Experiment gives Fe2O3 (R-3c) a volume of 10.06 Å³/atom (diffraction). At the r2SCAN+U level, Fe2O3 (iron(III) oxide) (space group C2/c) shows a volume of 11 Å³/atom.
Measurements on KB3H3 (Fm-3m) find a volume of 12.33 Å³/atom (diffraction). At the GGA-PBE level, KB3H3 (space group Fm-3m) shows a volume of 13 Å³/atom.